Simulation summary

We ran r²SCAN on the (10-11) facet of Pt3Ni5 (space group R-3m, #166) (remark: on the Ni3Pt side of (10−11), O next to Ni, H to Pt) and found that its Ea(H2O(g) dissociative adsorption, r2SCAN) is 0.24 eV, its activation barrier Ea for H2O(ads) dissociation calculated with the r2SCAN functional is 0.70 eV and its DFT-r2SCAN transition-state energy for bond cleavage in H2O is 0.24 eV. We ran r²SCAN on the (110) facet of Al2BeSiO6 (space group P2_1/c, #14) and found that its γ_surf is 1.51 J/m^2. We ran HSE06 on VO2 (space group Pbca) and found that its computed minimum vertical gap between the valence and conduction bands is 2.15 eV. When Re7TaTe8Se8Cl32 (space group P1, #1) is calculated with HSE06+D3 (remark: the magnetic order is undecided), the highest magnetic moment on any atom is 0.59 μ_B, the spontaneous magnetization is 0.02 T and the energetic preference for ferromagnetism over the lowest-lying alternative ordering is 27 meV per magnetic atom. When Ti31TmC32 (space group C2/m, #12) (compare: mixture) is calculated with LDA (remark: 4f levels left out), the V0 (LDA) is 9.80 A^3/atom and the LDA formation energy is -0.894 eV per atom. We ran r²SCAN on AgScInO4H (space group P2_1/m, #11) and found that its bulk modulus K is 110 GPa. When Al2BeY2O7 (space group P-42_1m, #113) is calculated with an estimate of Ce³⁺'s light (r²SCAN+U ΔSCF and a learned potential's force constants), the Ce(III) luminescence Stokes shift (est.) is 0.34 eV and the estimated bandwidth of each component of the Ce³⁺ emission doublet at 300 K is 247 meV. When Mo3NaSe3 (space group P6_3/m, #176) is calculated with DD-r²SCANH with spin-orbit coupling, the DD-r²SCANH direct–fundamental gap difference Eg,dir − Eg is 0.06 eV. We ran r²SCAN on Sn4RhLa4 (space group C2/m, #12) and found that its bulk modulus K is 64 GPa. When Th3Y2N6 (space group C2/m, #12) is calculated with r²SCAN, the bulk modulus K is 125 GPa. We ran r²SCAN+U on Ti3GaO8 (space group C2/m, #12) (remark: the magnetic order is undecided) and found that its highest magnetic moment on any atom is 0.15 μ_B, its spontaneous magnetization is 0.06 T, its magnitude of the spin polarization at the Fermi level is 56 % and its energetic preference for ferromagnetism over the lowest-lying alternative ordering is 1 meV per magnetic atom. We ran r²SCAN on Ni5Pa (space group F-43m, #216) and found that its crystallographic density Dx is 11.23 g/cm^3, its formation energy with respect to competing phases is 19 meV atom⁻¹, its atomization energy per atom is 5.28 eV per atom and its density of states at the Fermi level is 0.83 per eV per atom. When Bi16GeSi11O49 (space group P1, #1) is calculated with HSE06, the magnetic moment is 0.00 μB/atom. We ran r²SCAN+rVV10 on Bi8Ni6Sc6Y3CaK3Se3 (space group P3m1, #156) and found that its ΔHf is -0.98 eV per atom. We ran r²SCAN+rVV10 on ordered MgTe0.875S0.125 (space group P-43m, #215) and found that its bulk modulus K is 41 GPa. When HfZnMgO4 (space group P4_122, #91) is calculated with r²SCAN+rVV10, the ΔHf is -2.95 eV per atom. When ordered Cu2Se0.375S0.625 (space group P2, #3) is calculated with HSE06, the computed minimum vertical gap between the valence and conduction bands is 1.70 eV. We ran r²SCAN on HfScN2 (space group R-3m, #166) and found that its mean atomic volume is 11.5 A^3/atom. We ran HSE06 on Al2GeO4F2 (space group P4_2/mnm, #136) and found that its computed bandgap energy is 6.06 eV. We ran r²SCAN+rVV10 on Sc2Te3 (space group R-3, #148) and found that its bulk modulus K is 42 GPa. We ran HSE06 on Ti2Dy2O7 (space group Fd-3m, #227) (remark: 4f levels left out) and found that its computed bandgap energy is 4.50 eV. When the (011) facet of InSc3O6 (space group Pcca, #54) is calculated with the study of adsorption in HSE06 (starting from r²SCAN's structures), the OH adsorption energy (HSE06) is 1.14 eV. We ran r²SCAN on Zr3Li2N4 (space group P3m1, #156) and found that its bulk modulus K is 154 GPa. When YGe3 (space group Cmcm, #63) is calculated with LDA, the magnetic moment is 0.00 μB/atom.